formula	space group	case	theory	remark	result	experiment
Cd5Zn2STe6	P1	arsenic atom occupying a tellurium lattice site (As_Te) (site 6 of 6), 1 of 12 replaced	r2SCAN	-	calculated max. energy gap near EF 1.141 eV; calculated electronic gap between occupied and empty levels 0.000 eV	-
tetragonal lanthanum orthovanadate	I41/amd	-	r²SCAN0	-	calculated max. energy gap near EF 5.748 eV; calculated electronic gap between occupied and empty levels 5.748 eV	LaVO4 (monoclinic monazite, P21/c): band gap 3.4 eV (powder, 300 K, diffuse reflectance)
PdSiS3	C2/m	-	rVV10	-	calculated max. energy gap near EF 1.038 eV; calculated electronic gap between occupied and empty levels 1.038 eV	-
Na2ThAs2	P-3m1	neutral vacant thorium site (Va_Th), 45 atoms per supercell	LDA	-	calculated max. energy gap near EF 1.175 eV; calculated electronic gap between occupied and empty levels 0.000 eV	-
Mg2Cd3ZnTe6	P-4m2	-	HSE06	-	calculated max. energy gap near EF 2.088 eV; calculated electronic gap between occupied and empty levels 2.088 eV	-
GeAs2Te4	R-3m	Fe substituting for Ge, 14.3% Fe	HSE06	doubtful: the k-points may have missed a band edge, or a crossing of bands	calculated max. energy gap near EF 0.972 eV; calculated electronic gap between occupied and empty levels 0.972 eV	-
Sr4SSe3	P2/c	neutral vacant strontium site (Va_Sr) (next to 1 S and 5 Se), 32 atoms per supercell	r2SCAN	doubtful: the moment doesn't fit the electron count, so bands are partly filled on this k-mesh	calculated max. energy gap near EF 2.688 eV; calculated electronic gap between occupied and empty levels 0.000 eV	-
La3NiInS7	P63	chlorine atom occupying a sulfur lattice site (Cl_S) (site 1 of 3), 1 of 14 replaced	r2SCAN	not the ground state; doubtful: the run may have ended in a false, metastable or unconverged electronic or spin state	calculated max. energy gap near EF 1.297 eV; calculated electronic gap between occupied and empty levels 0.000 eV	-
InAlN2	Pmm2	-	DD-RSH-CAM	-	calculated max. energy gap near EF 2.144 eV; calculated electronic gap between occupied and empty levels 2.144 eV	Al0.5In0.5N (alloy, wurtzite, P63mc): optical gap 2.56 eV (film, sputtered on sapphire, degenerate n-type 10^20-10^21 cm-3, Burstein-Moss shifted)
SrGa4O7	Pmn21	-	SG4	-	calculated max. energy gap near EF 2.737 eV; calculated electronic gap between occupied and empty levels 2.737 eV	-
Na2MnZrSe4	P2/m	neutral zirconium-on-manganese antisite defect (Zr_Mn), 32 atoms per supercell	HSE06	not the ground state	calculated max. energy gap near EF 0.874 eV; calculated electronic gap between occupied and empty levels 0.000 eV; net μ_spin per cell 15 μ_B; largest local spin magnetic moment μ_spin 4.513 μ_B	-
LiAg2SbSe4	I-4	-	HSE06	doubtful	calculated max. energy gap near EF 1.176 eV	-
Zn2GeTe4	I-42m	neutral vacant tellurium site (Va_Te), 35 atoms per supercell	LDA	-	calculated max. energy gap near EF 0.577 eV; calculated electronic gap between occupied and empty levels 0.577 eV	-
HfTi2SiO8	P2/m	neutral vacant oxygen site (Va_O) (next to 2 Hf and 1 Ti), 48 atoms per supercell	DD-r²SCANH	-	calculated max. energy gap near EF 2.130 eV; net μ_spin per cell 0.000 μ_B; largest local spin magnetic moment μ_spin 0.449 μ_B	-
RbZn4As3	P4/mmm	antimony atom occupying an arsenic lattice site (Sb_As) (8-fold site), 1 of 12 replaced	HSE03	-	calculated max. energy gap near EF 0.455 eV; calculated electronic gap between occupied and empty levels 0.455 eV	undoped RbZn4As3 (P4/mmm): band gap 0.58 eV (polycrystal, Arrhenius fit of intrinsic resistivity above 595 K)
MgCu2SnSe4	I-4	As substituting for Se, 1 in 16	HSE06	-	calculated max. energy gap near EF 0.695 eV; calculated electronic gap between occupied and empty levels 0.000 eV	-
MnHgC4N4Se4	P1	phosphorus atom occupying a selenium lattice site (P_Se), 1 of 8 replaced	HSE06	doubtful: the cell isn't fully relaxed	calculated max. energy gap near EF 1.770 eV; calculated electronic gap between occupied and empty levels 1.770 eV; net μ_spin per cell 11 μ_B; largest local spin magnetic moment μ_spin 4.254 μ_B	-
lead tetroxide	Pbam	vanadium atom occupying a lead lattice site (site 1 of 2), 1 of 12 replaced	r²SCAN0	doubtful: the run may have ended in a false, metastable or unconverged electronic or spin state	calculated max. energy gap near EF 0.711 eV; calculated electronic gap between occupied and empty levels 0.000 eV; net μ_spin per cell 0.000 μ_B; largest local spin magnetic moment μ_spin 0.000 μ_B	undoped Pb3O4 (P42/mbc): band gap 2.1 eV (powder, optical)
MgVO3	Cmcm	Cd substituting for V, 1 in 8	HSE06	-	calculated max. energy gap near EF 2.544 eV; calculated electronic gap between occupied and empty levels 2.544 eV; net μ_spin per cell 5 μ_B; largest local spin magnetic moment μ_spin 0.799 μ_B	-
Y3O4Br	Cmcm	sulfur atom occupying a bromine lattice site (S_Br), 1 of 4 replaced	LDA	-	calculated max. energy gap near EF 3.666 eV; calculated electronic gap between occupied and empty levels 0.166 eV	-
PbTiO3	P21/m	Sn substituting for Pb, 1 in 6	HSE06	-	calculated max. energy gap near EF 3.471 eV; calculated electronic gap between occupied and empty levels 3.471 eV	-
In2AlPSb2	Cm	-	DD-RSH-CAM	-	calculated max. energy gap near EF 0.678 eV; calculated electronic gap between occupied and empty levels 0.678 eV	-
Zn4P6N12O	I-43m	germanium atom occupying a phosphorus lattice site (Ge_P), 1 of 12 replaced	DD-r²SCANH	-	calculated max. energy gap near EF 4.398 eV; calculated electronic gap between occupied and empty levels 0.000 eV; net μ_spin per cell 1 μ_B; largest local spin magnetic moment μ_spin 0.106 μ_B	-
SnGe2Si2	Imm2	neutral germanium-on-tin antisite defect (Ge_Sn) (site 2 of 2), 30 atoms per supercell	r²SCANh	-	calculated max. energy gap near EF 0.718 eV; calculated electronic gap between occupied and empty levels 0.718 eV	-
sodium triniobate	Pmmn	zirconium atom occupying a niobium lattice site (Zr_Nb) (4-fold site), 1 of 12 replaced	r2SCAN	-	calculated max. energy gap near EF 2.527 eV; calculated electronic gap between occupied and empty levels 0.404 eV	-
hexagonal delafossite YCuO2	-	lutetium atom occupying an yttrium lattice site (Lu_Y), 1 of 8 replaced	r2SCAN	-	calculated max. energy gap near EF 2.944 eV; calculated electronic gap between occupied and empty levels 2.944 eV	undoped YCuO2 (phase not stated): optical gap 3.5 eV
zinc-blende aluminium antimonide	-	-	r²SCAN+D3(BJ)-ATM	-	calculated max. energy gap near EF 1.485 eV; calculated electronic gap between occupied and empty levels 1.485 eV	band gap 1.58 eV (sphalerite, 300 K, indirect)
LiNbO3-type ZnTiO3	R3c	Mo substituting for Ti, 1 in 8	HSE06	-	calculated max. energy gap near EF 1.882 eV; calculated electronic gap between occupied and empty levels 1.631 eV; net μ_spin per cell 2 μ_B; largest local spin magnetic moment μ_spin 1.643 μ_B	undoped ZnTiO3 (R-3): band gap 3.1 eV
scandium sesquisulfide	Fddd	ruthenium atom occupying a scandium lattice site (Ru_Sc) (site 2 of 2), 1 of 16 replaced	r²SCAN+D3(BJ)-ATM	-	calculated max. energy gap near EF 0.461 eV; calculated electronic gap between occupied and empty levels 0.369 eV	undoped Sc2S3 (Fddd): band gap 2.8 eV
YScAs2O8	I-4m2	neutral yttrium-on-scandium antisite defect (Y_Sc), 48 atoms per supercell	r²SCAN50	-	calculated max. energy gap near EF 9.858 eV; calculated electronic gap between occupied and empty levels 9.858 eV	-
CsAgAu2Se2	C2/m	neutral Au-on-Cs antisite, 36-atom cell	HSE06	-	calculated max. energy gap near EF 2.140 eV; calculated electronic gap between occupied and empty levels 2.140 eV	-
LaSc2BiO6	Pmm2	-	HSE06	-	calculated max. energy gap near EF 4.382 eV; calculated electronic gap between occupied and empty levels 4.382 eV	-